Task: estimate the HSE06+D3 result for CS2 (P4_2/mnm) (+2.25% (001) biaxial strain).
Answer: softest optical mode frequency at q = 0 (negative if unstable) 37.34 cm-1

Q: What does DFT-r2SCAN give for cadmium zinc telluride (CdZnTe2) (P3m1)?
A: The E_form is -0.5 eV atom⁻¹.

Task: estimate the DFT-PBEsol result for intermetallic YbPt5 (Cm) (remark: doubtful).
Answer: density ρ 19.08 g/cm³ and nearest-neighbor distance averaged over all atoms 2.688 Å

Task: estimate the DFT (LDA) result for SiAl2C (R-3m) (remark: doubtful: it includes the strain energy of another functional's geometry).
Answer: E_form 0.1 eV atom⁻¹

Q: What does GAM give for intermetallic Co3CuNi4 (P2/m)?
A: The theoretical E_gap is 0.0 eV.

Q: What does RS-DDH give for M'-type TaLuO4?
A: The theoretical E_gap is 6.1 eV.

Task: estimate the DFT-PBEsol result for zirconium nickel germanide (ZrNi2Ge) (P6_3/mmc) (+1.6% (0001) biaxial strain).
Answer: mean density of states in a window of roughly ±0.2 eV centred on E_F 0.662 states/eV per atom, E_strain 7.717 meV per atom and mean in-plane stress (negative in compression) 5.553 GPa

Task: estimate the PET-OMat-S (machine-learned potential) result for intermetallic TaCo3 (Pmmn).
Answer: V/N 12 Å³ per atom
Measurements on TaCo3 (Pm-3m) find a volume of 12.36 Å³/atom (diffraction).

Task: estimate the WC result for RuAuF6 (R-3m).
Answer: reciprocal of the direction-averaged inverse hole effective mass 2.817 mₑ and largest local magnetic moment (spin contribution) 1.911 μB

Task: estimate the DFT-r2SCAN result for titanium tantalum carbide (Ti4TaC5) (I4/m) (pressure: 15 GPa).
Answer: V/N 10 Å³ per atom

Q: What does DFT-r2SCAN give for intermetallic Mg6Zr3Sc5 (Amm2) (50% unlike-species pairs, Amm2 ordering)?
A: The E_form is -0.1 eV atom⁻¹.

Task: estimate the MS-B86bl result for GeWSSe3 (Pm) (remark: doubtful: it includes the strain energy of another functional's geometry).
Answer: E_form -0.2 eV atom⁻¹